{"formula": "BaSrSi4", "sg": "P2/m", "xc": "revPBE", "density of states within about 0.4 eV of the Fermi level [states/eV per atom]": 0.286}
{"formula": "La2ThIr3Cd3", "sg": "Amm2", "xc": "PET-OMat-S (machine-learned potential)", "volume [Å³/atom]": 23.2}
{"formula": "elemental silicon (Si)", "case": "(111) slab, 12.6 Å thick hydrogen-passivated film", "xc": "LAK", "ionization energy [eV]": 5.04}
{"formula": "orthorhombic carbon (C)", "sg": "Fmmm", "case": "2D form, 1-layer slab", "xc": "vdW-DF2", "cleavage energy [J/m2]": 0.41}
{"formula": "hexagonal WMoN2", "sg": "P-6m2", "case": "(11-20) slab, t_film = 4.3 Å", "xc": "PBEsol", "density of states within about 0.2 eV of the Fermi level [states/eV per atom]": 0.648}
{"formula": "triclinic Ti2ZrHfO8", "sg": "P-1", "xc": "PBEsol", "mean distance from Zr to its 6 nearest neighbours [Å]": 2.084}
{"formula": "Zn2SiGeP4", "sg": "I-4", "xc": "LDA", "formation energy [eV/atom]": -0.28}
{"formula": "Sb2SeTe2", "sg": "Pm", "case": "sheet, 1 layer", "xc": "MACE-MPA-0+D3(BJ) (machine-learned potential)", "cleavage energy [J/m2]": 0.46}
{"formula": "cubic RbCs3F4", "sg": "Pm-3m", "case": "Ag_{Rb}, on 1 of 4 sublattice sites", "xc": "PBEsol", "lattice constant a [Å]": 5.879, "mean distance from the doped site to its 6 nearest neighbours [Å]": 2.842, "change in volume per atom [%]": -0.270}
{"formula": "Bi2Sb4Te9", "case": "neutral V_{Te} (site 8 of 9) in a sheet, simulation box of 30 atoms", "xc": "LDA", "computed widest gap near the Fermi level [eV]": 0.517, "computed gap between filled and empty levels [eV]": 0.517}
{"formula": "copper monochloride (CuCl)", "case": "thin (110)-oriented layer, thickness ≈ 9 Å, Br substituted for the outermost Cl", "xc": "MS2", "electron affinity [eV]": 3.92}
{"formula": "monoclinic Ge2Si3", "sg": "C2/m", "case": "(001) slab, 5.3 Å thick hydrogen-passivated film", "xc": "r²SCAN", "ionization energy [eV]": 5.42}
{"formula": "phenacite-type trigermanium tetranitride", "xc": "LAK", "computed widest gap near the Fermi level [eV]": 3.066, "computed gap between filled and empty levels [eV]": 3.066}
{"formula": "HfZrO4", "sg": "I41/a", "xc": "HSE06@PBE", "computed smallest direct gap [eV]": 6.329}
{"formula": "alpha-PbO2-type SnO2", "sg": "Pbcn", "xc": "PBE", "computed band gap [eV]": 0.91, "experiment": "SnO2 (Pbcn): band gap 3.74 eV (film, optical transmission)"}
{"formula": "orthorhombic Ir2TiWO8", "sg": "Immm", "case": "neutral V_{O} (next to 2 Ir and 1 W), 24-atom cell, chemical potentials of the pure elements", "xc": "r²SCAN", "formation energy [eV]": 4.25}